DFT results

As measured, AgGaSSe (alloy, I-42d) has a band gap of 2.33 eV (nanostructure, UV-vis absorption edge extrapolation). DFT (PBE) predicts that AgGaSSe (Pc, #7) (P1 order with 50% unlike pairs) has a theoretical E_gap of 0.44 eV. DFT-LDA predicts that MoSn2Se6 (C2/m) (on the lattice of MoSn2S6) has a magnetization M of 0.00 μB per atom. As measured, Ga (Cmcm) has a volume of 18.63 Å³/atom (220 K, diffraction). PET-MAD-S 1.6 (machine-learned potential) predicts that Ga (R-3m, #166) has a V/N of 21.5 A^3/atom. PET-MAD-S 1.6 (machine-learned potential) predicts that α-NaVO3 (C2/c, #15) (-1% biaxial strain in the (001) plane) has a strain energy of 0.475 meV/atom and an average in-plane stress (tensile positive) of -0.599 GPa. DFT (PBE) gives a 2D sheet of ordered W0.5Mo0.5O3 (+0.5% uniaxial strain along a shortest lattice vector) (remark: doubtful) a valence band maximum below the vacuum level of 8.12 eV. DFT (PBEsol) gives ordered Si0.5Ge0.25Sn0.25 (Cm, #8) (-1% biaxial strain in the (001) plane) a V/N of 23.5 A^3/atom. DFT (PBEsol) gives Pt2Pd2GeSi3 (Pm, #6) a ρ of 10.47 g/cc, a ⟨dNN⟩ of 2.430 Å, a cell parameter a of 5.609 Å, a unit cell dimension b of 3.551 Å, a length of lattice vector c of 6.048 Å and a conventional unit cell angle β of 90.08 deg. PBE+D3(BJ) gives berndtite (SnS2) (P-3m1, #164) (-0.5% biaxial strain in the (0001) plane) a V/N of 22.3 A^3/atom. DFT-LDA predicts that TaSiC2 (R3m, #160) (on the lattice of TiSiC2) has a D(E) averaged from about 0.2 eV below to about 0.2 eV above EF of 0.364 states/eV per atom and a mean carrier speed at the Fermi energy of 3.963 10⁵ m/s. HSE06@PBE predicts that Bi2O2Se (I4/mmm, #139) (+1.6% biaxial strain in the (001) plane, other dimensions held) has a theoretical minimum vertical band gap of 2.010 eV. When unstrained GeO2 (rutile, P42/mnm) is measured, the band gap is 4.68 eV. PBE0@PBE predicts that rutile GeO2 (P4_2/mnm, #136) (+4.5% shear strain between [100] and [001]) has a theoretical E_gap of 4.16 eV. r²SCAN+D3(BJ) predicts that Ga4NSb3 (P-4m2, #115) has a D(E) averaged from about 0.2 eV below to about 0.2 eV above EF of 0.186 states/eV per atom. DFT (PBE) gives a 2D sheet of TaMoS2Se2 (+0.5% biaxial strain in its plane) a workfunction of 5.61 eV. r2SCAN meta-GGA predicts that PtBi2 (P-3m1, #164) (started as P-3m1) (remark: doubtful: it includes the strain energy of another functional's geometry) has a total energy with respect to the Pa-3 structure of 49.91 meV/atom. rev-vdW-DF2 gives NiSb2F12 (P-1, #2) a maximum atom-resolved spin moment of 1.696 μB. PW91 predicts that a 2D sheet of CdO has an average in-plane Young's modulus of the sheet of 92.55 N/m.